HSE06 run on rhombohedral BFO, +2% biaxial strain parallel to (101̄0) finished: lowest zone-centre optic mode frequency (negative when imaginary) = 62.66 cm⁻¹
r2SCAN run on NbFePtPd in I-4m2, on the lattice of VFePtPd finished: average distance from each atom to its closest neighbor = 2.694 angstrom, avg. NN distance at the Nb site (12 neighbors) = 2.710 angstrom
PBEsol run on Rb₂K₂BeAsP in R3m (remark: doubtful) finished: ε(0) = 8.5
SevenNet-l3i5 (machine-learned potential) run on BeLiVO4 in I-4 finished: lowest zone-centre optic mode frequency (negative when imaginary) = 200.8 cm⁻¹
r²SCAN+rVV10 run on vanadium(IV) sulfide in R3̄m, same cell size and shape as TaS₂ finished: density of states N(E) averaged over approximately EF ± 0.2 eV = 0.341 states/eV per atom, Fermi velocity averaged over the Fermi surface = 1.214 10⁵ m/s, spin polarization near EF = 96.52 %, maximum spin magnetic moment on a single atom = 1.180 μ_B
r2SCAN run on TiAu2 in I4/mmm, -2.4% biaxial strain in the (100) plane finished: density of states N(E) averaged over approximately EF ± 0.2 eV = 0.445 states/eV per atom, Fermi velocity averaged over the Fermi surface = 3.098 10⁵ m/s, spin polarization near EF = 35.47 %, maximum spin magnetic moment on a single atom = 0.429 μ_B, strain energy = 4.618 meV atom⁻¹, mean in-plane normal stress in the tension-positive convention = -1.993 GPa
MACE-MPA-0+D3(BJ) (machine-learned potential) run on caesium platinide in Fm3̄m finished: ΔHf = 0.07 eV per atom
r2SCAN run on Cd₃HgS₂Se₂ in R3m finished: ΔHf = -0.65 eV per atom
MACE-MPA-0 (machine-learned potential) run on sodium bismuth oxide Na₇BiO₆ in R3 finished: cell volume per atom = 14.4 Å³ per atom
HISS run on Na3TaSe3S in Cm finished: calculated band gap Eg = 3.53 eV
PBEsol run on zirconium gallium phosphide Zr₆Ga₂P in P6̄2m finished: density of states N(E) averaged over approximately EF ± 0.2 eV = 0.965 states/eV per atom, isotropic shear modulus μ (Hill approximation) = 65.04 GPa, E_Hill = 166.6 GPa, c11 = 214.1 GPa, c12 = 80.56 GPa, c13 = 89.03 GPa
PBEsol run on Sr2Ca2Mg2As3P in Cm finished: K0 = 45 GPa
rMS-RPBEl run on hafnium zirconium arsenide Hf₂Zr₂As in P3̄m1 finished: cell volume per atom = 22.1 Å³ per atom
r²SCAN+rVV10 run on full-Heusler YPd₂Sn finished: cell volume per atom = 19.0 Å³ per atom [expt.: volume 18.96 Å³/atom (diffraction)]
LDA run on indium aluminum gallium oxide InAl₂GaO₆ in Cm finished: mh* (harmonic average over directions) = 2.224 m₀
HSE06 run on Ta-W compound Ta₄W in R3̄m finished: lowest zone-centre optic mode frequency (negative when imaginary) = 128.0 cm⁻¹
r2SCAN run on CaLaRu2Sn2 in P4mm finished: density of states N(E) averaged over approximately EF ± 0.4 eV = 0.535 states/eV per atom
r²SCAN+D4 run on Ag₃SbS₂Te₂ in C2 (remark: doubtful: the gap is so narrow that the bands may be inverted) finished: mh* (harmonic average over directions) = 0.517 m₀
r2SCAN run on silver mercury indium selenide AgHg₂InSe₄ in I4̄2m, -3% biaxial strain parallel to (001) finished: lowest zone-centre optic mode frequency (negative when imaginary) = 16.57 cm⁻¹
PBEsol run on Cd-Sn compound Cd₃Sn in Pm3̄m finished: lowest zone-centre optic mode frequency (negative when imaginary) = 49.92 cm⁻¹, λep = 1.029, electron mean free path at 300 K = 6.058 nm
MACE-MPA-0 (machine-learned potential) run on rubidium lead phosphide Rb₄PbP₂ in R3̄m finished: cell volume per atom = 44.8 Å³ per atom
rev-vdW-DF2 run on Hf-Ta compound HfTa₂ in P6̄m2 finished: density of states N(E) averaged over approximately EF ± 0.2 eV = 1.132 states/eV per atom, Fermi velocity averaged over the Fermi surface = 3.586 10⁵ m/s
PBEsol run on cesium gold bromide Cs₄AuBr₃ in Cmmm finished: cell volume per atom = 46.2 Å³ per atom
PBEsol run on Mg4ZnO5 in R-3m, +0.8% biaxial strain in the (0001) plane (remark: without LO-TO splitting) finished: highest-frequency Γ mode without LO–TO splitting = 656 cm⁻¹